DFT results

Crystal	Symmetry	System	experimental value	Theory	Remark	Result
Co4IrNiAl6	P4mm, No. 99	-	-	r2SCAN meta-GGA	doubtful	density of states within about 0.4 eV of the Fermi energy 0.317 states/eV per atom; spin polarization ratio near the Fermi energy 22.14 %; maximum spin magnetic moment on a single atom 0.768 μB
MgAu2SnSe4	I-4, No. 82	-	-	r2SCAN meta-GGA	-	enthalpy of formation -0.43 eV per atom
Ba2PtCu	R3m, No. 160	-0.75% biaxial strain in the (0001) plane	-	HISS	-	computed band gap 0.00 eV
MgZnHg2Te4	I-42m, No. 121	+3% biaxial strain in the (001) plane, other dimensions held	-	r2SCAN meta-GGA	-	computed band gap 0.59 eV
MnN (manganese mononitride)	I4/mmm, No. 139	+1% biaxial strain in the (001) plane	unstrained MnN (theta-MnN, tetragonally distorted NaCl type, I4/mmm): ordered moment = 3.3 μB (for Mn, 300 K, neutron powder diffraction)	DFT (PBEsol)	-	density of states within about 0.4 eV of the Fermi energy 0.516 states/eV per atom; maximum spin magnetic moment on a single atom 2.953 μB; magnetocrystalline anisotropy per atom (positive favours an easy axis over an easy plane) 0.020 meV atom⁻¹; magnetocrystalline anisotropy energy density (positive for an easy axis) 0.379 MJ/m³; local orbital moment on the most magnetic species -0.003 μB; energy difference ΔE with respect to the unstrained lattice 2.532 meV atom⁻¹
TiZr2Se3Te2S	Cm	-	-	r2SCAN+D3(BJ)	-	cell volume per atom 26.3 Å^3/atom
Li2Ge2Te3	C2/m	-	-	PET-MAD-S 1.6 (machine-learned potential)	-	softest optical mode frequency at q = 0 (negative if unstable) -66.44 1/cm
Te2BiAsCl2	Cm, No. 8	-	-	PET-MAD-S 1.6+D3(BJ) (machine-learned potential)	-	enthalpy of formation -0.57 eV per atom
MgMnCoPt	P-42m, No. 111	+1% biaxial strain in the (100) plane	-	r2SCAN+rVV10	-	density of states within about 0.4 eV of the Fermi energy 0.626 states/eV per atom; spin polarization ratio near the Fermi energy -38.64 %; maximum spin magnetic moment on a single atom 3.748 μB
KCdCO3F	P-6m2, No. 187	at 3 GPa	-	GLLB-SC	doubtful	orientationally averaged effective hole mass (harmonic average) 6.561 m₀
Mn3Ga	P63/mmc	-	-	PET-OMat-S (machine-learned potential)	not the ground state	cell volume per atom 12.1 Å^3/atom
tellurite (tellurium(IV) oxide)	-	+1.6% uniaxial strain along [001]	unstrained TeO2 (Pbca): optical gap = 3.7 eV (optical absorption)	EV93	-	computed smallest direct gap 2.649 eV
Sc4GaN5	I4/m	-	-	LAK	doubtful: it includes the strain energy of another functional's geometry	enthalpy of formation -1.67 eV per atom
Nb2MoSe4Te2	P3m1	-	-	r2SCAN meta-GGA	-	density of states within about 0.2 eV of the Fermi energy 0.750 states/eV per atom
WMoRu5Ag	Amm2, No. 38	+1.6% biaxial strain in the (001) plane	-	DFT (PBEsol)	doubtful: the average over energy may be far from the value at the Fermi level itself, and can even change the other way	density of states within about 0.2 eV of the Fermi energy 0.802 states/eV per atom
AgZn2GaS4	Aem2, No. 39	-	-	MACE-MPA-0 (machine-learned potential)	-	cell volume per atom 21.3 Å^3/atom